When Li2CaGeSe4 (I-42m) is calculated with HSE06, the theoretical energy band gap is 2.11 eV.
We ran r2SCAN on Cr3Pt (Pm-3n) and found that its calculated density is 10.45 g/cm³, its decomposition energy ΔE_d (compound minus competing phases) is 93 meV atom⁻¹, its cohesive energy of the solid is 4.18 eV per atom and its density of states at the Fermi energy is 0.59 per eV per atom.
When MnAl3 (Cmcm) is calculated with r2SCAN, the G-modulus is 58 GPa and the Young's modulus (Y) is 145 GPa.
When Ca2Pt2Ge (011) (Fdd2) is calculated with r2SCAN, the surface energy σ is 1.02 J m-2.
We ran r2SCAN+rVV10 on chalcopyrite AgAlTe2 and found that its calculated density is 5.36 g/cm³, its decomposition energy ΔE_d (compound minus competing phases) is -32 meV atom⁻¹ and its cohesive energy of the solid is 3.38 eV per atom.
When LiCdAs (P4/nmm) is calculated with r2SCAN, the heat of formation is -0.45 eV per atom.
We ran HSE06 on Cs2LiBr3 (Cmcm) and found that its theoretical min. direct gap is 5.68 eV and its theoretical electronic band gap E_g with SOC included is 5.53 eV.
When 19H-SiC is calculated with HSE06, the theoretical min. direct gap is 4.11 eV. In experiments on SiC (3C, F-43m), the smallest direct gap is 6.0 eV (298 K).
When MnWO4 (P2/c) is calculated with r2SCAN, the bulk modulus B is 139 GPa. In experiments on it, the bulk modulus is 131 GPa (single crystal, high-pressure single-crystal diffraction of Macavei and Schulz).
When zircon-type PrCrO4 is calculated with r2SCAN+U (remark: 4f levels left out), the theoretical energy band gap is 0.42 eV.
We ran HSE06 on HfTi3O8 (P2/c) and found that its HSE06 Young's modulus is 234 GPa, its shear modulus calculated with the HSE06 hybrid functional is 89 GPa, its HSE06 bulk modulus is 215 GPa and its Z_ac is 44.13 MRayl.
When Ba2As2Se5 (P21) is calculated with r2SCAN+rVV10, the net spin moment is 0.00 Bohr magnetons per atom.
When K6Si2OS6 (P21/c) is calculated with diffusion Monte Carlo on cohesion (with LDA's fixed nodes), the diffusion Monte Carlo cohesive energy is 3.90 eV per atom.
When TbTi4N6 (Cmcm) is calculated with r2SCAN, the calculated density is 6.23 g/cm³, the decomposition energy ΔE_d (compound minus competing phases) is -34 meV atom⁻¹ and the density of states at the Fermi energy is 0.16 per eV per atom.
When RhAl8 (I4/mmm) is calculated with r2SCAN, the tensile strain at maximum stress is 28 % and the ideal strength under tension parallel to c is 19.6 GPa.
When TaMo7 (011) (Immm) is calculated with r2SCAN, the surface energy σ is 3.30 J m-2.
When Mn2CoGe (Imm2) is calculated with r2SCAN, the bulk modulus B is 115 GPa.
We ran r2SCAN on Fe5B2 (Cmmm) and found that its bulk modulus B is 208 GPa.
When VOF2 (Cc) is calculated with r2SCAN+U, the bulk modulus B is 27 GPa.
When Li2VF5 (C2/c) is calculated with r2SCAN+U, the largest altermagnetic band splitting is 0.06 eV, the mean altermagnetic band splitting is 0.011 eV and the energy of the lowest non-altermagnetic order relative to the lowest altermagnetic order is 0.0 meV per magnetic atom.
When Hf2Co21B6 (Fm-3m) is calculated with PBEsol+DMFT at 600 K with a fixed double counting, paramagnetic, the paramagnetic DMFT band gap is 0.0 eV, the m*/m_DFT from DMFT is 1.82, the DMFT Sommerfeld coefficient C_el/T per formula unit is 256.9 mJ/(mol K²), the max. local √⟨m_z²⟩ (DMFT) is 1.67 μB and the largest long-lived local moment along one axis in paramagnetic DMFT is 0.85 μB.
We ran r2SCAN+rVV10 on Ga2GeO5 (Pnnm) and found that its calculated density is 4.98 g/cm³, its decomposition energy ΔE_d (compound minus competing phases) is 37 meV atom⁻¹ and its cohesive energy of the solid is 5.06 eV per atom. In the lab, it shows a density of 4.98 g/cm³.
We ran OFR2 on Rh2CrSn (I4/mmm) and found that its calculated density is 10.54 g/cm³ and its density of states at the Fermi energy is 0.42 per eV per atom.
We ran r2SCAN+rVV10 on the (011) surface plane of davidlloydite (Zn3(AsO4)2·4H2O) and found that its surface energy σ is 0.60 J m-2.
We ran r2SCAN+U on MgVO2 (R-3m) and found that its bulk modulus B is 175 GPa.
We ran r2SCAN on Zr4IrGa (P4/mcc) and found that its heat of formation is -0.61 eV per atom.
When Ba3AsP2 (P-62m) is calculated with r2SCAN+rVV10, the net spin moment is 0.00 Bohr magnetons per atom.
When CdAl2O(BO3)2 (R32) is calculated with r2SCAN, the heat of formation is -2.68 eV per atom.
We ran r2SCAN on Sr3Si2As4 (C2/c) and found that its G-modulus is 32 GPa and its Young's modulus (Y) is 78 GPa.
We ran HSE06 on ilmenite-type ZnGeO3 and found that its theoretical min. direct gap is 4.61 eV.
When V3BO6 (Pnma) is calculated with r2SCAN+U+rVV10, the theoretical min. direct gap is 0.61 eV.
When Ba2ScO4 (I4/mmm) is calculated with the RPA on formation and cohesion (on r2SCAN's orbitals), the E_coh (RPA) is 5.51 eV per atom and the ΔE_f^RPA is -3.03 eV per atom.